Computed values

## B19 TiAu (No. 51)
HSE06 results
mean density of states in a window of roughly ±0.2 eV centred on E_F: 0.508 states/eV per atom
spin polarization P close to the Fermi level: -14.24 %
largest local spin magnetic moment μ_spin: 1.120 μB
observed: ordered moment 0.15 μB (orthorhombic Pmma, for Ti, neutron diffraction)

## SnWMoSe6 (Cm), on the lattice of SnWMoS6
optB88-vdW results
mean density of states in a window of roughly ±0.2 eV centred on E_F: 0.287 states/eV per atom

## Cu4SnSb (No. 123), on the lattice of Ag4SnSb
HSE06 results
mean density of states in a window of roughly ±0.2 eV centred on E_F: 0.269 states/eV per atom

## ZrHf2Ru3 (No. 123), on the lattice of ZrTi2Ru3
PBEsol results
mean density of states in a window of roughly ±0.2 eV centred on E_F: 0.255 states/eV per atom
direction-averaged ω_p: 5.372 eV
unscreened plasma energy in the basal plane: 5.518 eV
ω_p ∥ c: 5.067 eV
(ρλ)_avg over directions: 14.65 10⁻¹⁶ Ω m²
ρλ perpendicular to the c-axis: 13.99 10⁻¹⁶ Ω m²

## HfNbTi2C4 (No. 25)
rev-vdW-DF2 results
mean density of states in a window of roughly ±0.2 eV centred on E_F: 0.249 states/eV per atom

## NbNiAl2 (No. 59)
BLYP results
mean density of states in a window of roughly ±0.2 eV centred on E_F: 0.597 states/eV per atom

## La2Ge2Se (No. 166), at 2 GPa
PBEsol results
mean density of states in a window of roughly ±0.2 eV centred on E_F: 0.354 states/eV per atom

## Fe2Si (No. 164), +1.5% shear strain between [0001] and [11-20]
PBEsol results
mean density of states in a window of roughly ±0.2 eV centred on E_F: 0.575 states/eV per atom
spin polarization P close to the Fermi level: 53.87 %
largest local spin magnetic moment μ_spin: 2.551 μB
E_strain: 0.912 meV/atom
shear stress: 1.853 GPa